DFT results

## VGeP (space group P4/nmm)
HISS results
density of states within about 0.2 eV of the Fermi level: 0.127 states/eV per atom
shear modulus (Hill average): 139.5 GPa
Young's modulus (Hill average): 332.4 GPa
elastic constant C11: 364.9 GPa
elastic constant C12: 90.90 GPa
elastic constant C13: 61.28 GPa

## KTiF2Cl2 (space group P4/mmm)
r2SCAN-L results
net magnetic moment: 0.17 μB per atom

## tetragonal cadmium mercury zinc telluride CdHgZn₂Te₄ (space group I-4)
DFT-PBEsol results
mean electron effective mass: 0.04 electron masses

## cubic intermetallic LiTaIrAl (space group F-43m), +4.5% equibiaxial strain in (001), other strain components zero
hybrid DFT (HSE06) results
calculated smallest direct gap: 1.849 eV

## Cs2RbBr3F6 (space group C2/m)
hybrid DFT (HSE06) results
mean electron effective mass: 0.97 electron masses

## Ga2Al3P3Sb2 (space group R3m)
DFT (r2SCAN) results
remark: without LO-TO splitting
highest zone-center phonon frequency: 440 cm⁻¹

## monoclinic Sb₃GaS₄Te₂ (space group Cm)
HISS results
volume: 34.2 Å³ per atom

## tetragonal intermetallic Nb₃IrPd₂ (space group P4/mmm)
PET-OMat-S (machine-learned potential) results
formation energy: -0.38 eV per atom

## cubic intermetallic La₃CoSn (space group Pm-3m)
DFT-PBEsol results
remark: without LO-TO splitting
highest zone-center phonon frequency: 134 cm⁻¹

## orthorhombic intermetallic La₆Cd₃In (space group Pmm2)
hybrid DFT (HSE06) results
remark: doubtful
density of states within about 0.2 eV of the Fermi level: 0.869 states/eV per atom

## ScInCO (space group P63mc)
DFT-PBEsol results
formation energy: -1.12 eV per atom

## rhombohedral KNaSe₆At₂ (space group R3)
hybrid DFT (HSE06) results
calculated smallest direct gap: 1.994 eV

## monoclinic HgZn₄SeTe₄ (space group Cm)
hybrid DFT (HSE06) results
lowest optical phonon at the zone centre (negative if imaginary): 29.62 cm⁻¹

## tetragonal ZnGa₂SiN₄ (space group I-42m)
G0W0+BSE results
refractive index at 589 nm with excitons: 2.248

## tetragonal hafnium tantalum tungsten silicide Hf₄TaW₃Si₄ (space group I-42m), (001) plane strained biaxially by -1.5%
mTASK results
calculated band gap: 0.00 eV

## trigonal intermetallic SrCaAu₂Ga₂ (space group P-3m1)
DFT-PBEsol results
lowest optical phonon at the zone centre (negative if imaginary): 56.82 cm⁻¹

## Sc2HfIr2 (space group P-3m1)
DFT (LDA) results
remark: without LO-TO splitting
highest zone-center phonon frequency: 265 cm⁻¹

## LiSrCuCl5F (space group P1)
DFT (r2SCAN) results
formation energy: -1.81 eV per atom

## zinc-blende manganese(II) telluride
DFT-PBEsol results
remark: without LO-TO splitting
highest zone-center phonon frequency: 187 cm⁻¹
measured: MnTe (F-43m): highest zone-centre phonon 190 cm⁻¹ (film, 17 K, Raman scattering)

## AgGaSe2 (space group P-4m2), +2.4% uniaxial strain along [110]
DFT (r2SCAN) results
energy relative to the unstrained cell: 1.231 meV/atom
uniaxial stress, positive in tension: 0.703 GPa

## K3In2I5 (space group I4/mmm)
DFT-PBEsol results
elastic Debye temperature: 121.1 K

## HfSn3S3Se5 (space group P3m1), +1.5% uniaxial strain along [11-20]
LDA (VWN) results
calculated band gap: 0.36 eV

## trigonal indium gallium aluminum nitride InGa₃Al₄N₈ (space group P3m1)
PET-MAD-S 1.6 (machine-learned potential) results
mean lattice thermal conductivity at 300 K: 95.72 W/(m K)
lattice thermal conductivity across the c axis at 300 K: 122.3 W/(m K)
lattice thermal conductivity along the c axis at 300 K: 42.66 W/(m K)
mean lattice thermal conductivity at 300 K with a single isotope of each element: 99.96 W/(m K)

## trigonal intermetallic TiWAu (space group P-3m1)
PET-OMAD-S (machine-learned potential) results
volume: 15.9 Å³ per atom